DFT results

C4H4BrN2NaO3 (C2/c); hybrid DFT (HSE06); theoretical VBM–CBM gap: 4.5 eV
RbAcCoO4 (P2_1/m, #11); hybrid DFT (HSE06); theoretical VBM–CBM gap: 3.1 eV
Li2CuBr4 (C2/m, #12); r2SCAN+U; theoretical VBM–CBM gap: 1.1 eV
HgI2Cl (P1, #1); hybrid DFT (HSE06); theoretical VBM–CBM gap: 2.7 eV
TiRuRhSb (I-4m2, #119); DFT (r2SCAN); theoretical VBM–CBM gap: 0.0 eV
Pt4GaAl (Cmcm); DFT (r2SCAN); theoretical VBM–CBM gap: 0.0 eV
Cu2TeCl2 (P-1, #2); hybrid DFT (HSE06); theoretical VBM–CBM gap: 0.4 eV
Pd6Zn2Si (P-62m, #189); hybrid DFT (HSE06); theoretical VBM–CBM gap: 0.0 eV
TlAg3S2 (Pbcn, #60); DFT (r2SCAN); theoretical VBM–CBM gap: 1.0 eV
La2CdIrO6 (P2_1/c, #14); DFT (r2SCAN); theoretical VBM–CBM gap: 0.3 eV
LiVO2F2 (P2_1/c, #14); hybrid DFT (HSE06); theoretical VBM–CBM gap: 3.7 eV
Sr2Pd2GaAl (Ibam, #72); DFT (r2SCAN); theoretical VBM–CBM gap: 0.0 eV
CsPdI2Br6 (C2, #5); hybrid DFT (HSE06); theoretical VBM–CBM gap: 1.3 eV
Cu2InTeS2 (Cc, #9); hybrid DFT (HSE06); theoretical VBM–CBM gap: 0.0 eV
GeSe (Cmcm, #63); hybrid DFT (HSE06); theoretical VBM–CBM gap: 0.8 eV; vs expt.: GeSe (Pnma): band gap = 1.0 eV (single crystal, optical absorption)
FeBO3 (Pnma); hybrid DFT (HSE06); theoretical VBM–CBM gap: 3.6 eV
Mn2PtS6 (C2/m, #12); hybrid DFT (HSE06); theoretical VBM–CBM gap: 1.1 eV
Ag3IrCl2F6 (C2/m, #12); hybrid DFT (HSE06); theoretical VBM–CBM gap: 0.4 eV
CaNi(CO3)2 (R-3, #148); hybrid DFT (HSE06); theoretical VBM–CBM gap: 5.3 eV
PbTa2V2O11 (R-3m, #166); hybrid DFT (HSE06); theoretical VBM–CBM gap: 4.1 eV; vs expt.: PbTa2V2O11 (Cm): band gap = 2.24 eV (powder, UV-vis diffuse reflectance)
KCo5S8 (C2/m, #12); DFT (r2SCAN); theoretical VBM–CBM gap: 0.5 eV
Na3Rh3TiS8 (R-3m, #166); DFT (r2SCAN); theoretical VBM–CBM gap: 0.7 eV
TaNb2W (P2/m, #10); DFT (r2SCAN); theoretical VBM–CBM gap: 0.0 eV
KVF6 (R-3, #148); hybrid DFT (HSE06); theoretical VBM–CBM gap: 5.0 eV
Ba2EuMoO6 (Fm-3m, #225); hybrid DFT (HSE06); theoretical VBM–CBM gap: 0.5 eV
C10H4F2O2S (Pnma, #62); hybrid DFT (HSE06); theoretical VBM–CBM gap: 4.3 eV
K3SmHo2Te6 (C2/m, #12); hybrid DFT (HSE06) (remark: 4f levels left out); theoretical VBM–CBM gap: 1.9 eV
KAgFeCl5 (C2/c, #15); hybrid DFT (HSE06); theoretical VBM–CBM gap: 1.8 eV
SrCaYBiO6 (P-1, #2); hybrid DFT (HSE06); theoretical VBM–CBM gap: 3.8 eV
Fr2CrS2 (Ibam, #72); hybrid DFT (HSE06); theoretical VBM–CBM gap: 2.2 eV
C4H3ClO4 (P2_1/c, #14); r2SCAN+rVV10; theoretical VBM–CBM gap: 3.9 eV
Mg3Rh13 (Amm2); DFT (r2SCAN); theoretical VBM–CBM gap: 0.0 eV